{"compound": "wolframite-type MgWO4", "space_group": "P2/c", "method": "DFT-r2SCAN", "volume [Å³ per atom]": 10.9, "experiment": "volume 11.00 Å³/atom (diffraction)"}
{"compound": "Au11 Mg6 Re1 Sc6 Sn12", "space_group": "Pm", "method": "DFT-r2SCAN", "volume [Å³ per atom]": 22.4}
{"compound": "Ag1 La11 Nb4 O28", "space_group": "Pm", "method": "DFT-HSE06", "volume [Å³ per atom]": 14.9}
{"compound": "Cu1 Mg2 Rh1 Sb2", "space_group": "P-4m2", "method": "DFT-r2SCAN", "volume [Å³ per atom]": 19.8}
{"compound": "Ba3 Ga3 Ge2 Nb1 O14", "space_group": "P321", "method": "DFT-r2SCAN", "volume [Å³ per atom]": 14.7}
{"compound": "Cr1 F7 Sn1", "space_group": "Imma", "method": "DFT-r2SCAN", "volume [Å³ per atom]": 15.0}
{"compound": "B2 Os5 Si1 W2", "space_group": "P4/mbm", "method": "DFT-r2SCAN", "volume [Å³ per atom]": 12.4}
{"compound": "TiVMoN3", "space_group": "R3", "method": "DFT-r2SCAN", "volume [Å³ per atom]": 9.3}
{"compound": "Bi2 Mg1 Te4", "space_group": "C2/m", "method": "r2SCAN+rVV10", "volume [Å³ per atom]": 33.0}
{"compound": "Sr5Nb14O28", "space_group": "P-6", "method": "DFT-r2SCAN", "volume [Å³ per atom]": 14.2}
{"compound": "NaMgSb", "space_group": "F-43m", "method": "r2SCAN+rVV10", "volume [Å³ per atom]": 27.5, "experiment": "NaMgSb (P4/nmm): volume 27.57 Å³/atom (diffraction)"}
{"compound": "Ba2Sr6YbS9", "space_group": "P-31m", "method": "r2SCANh", "volume [Å³ per atom]": 28.2}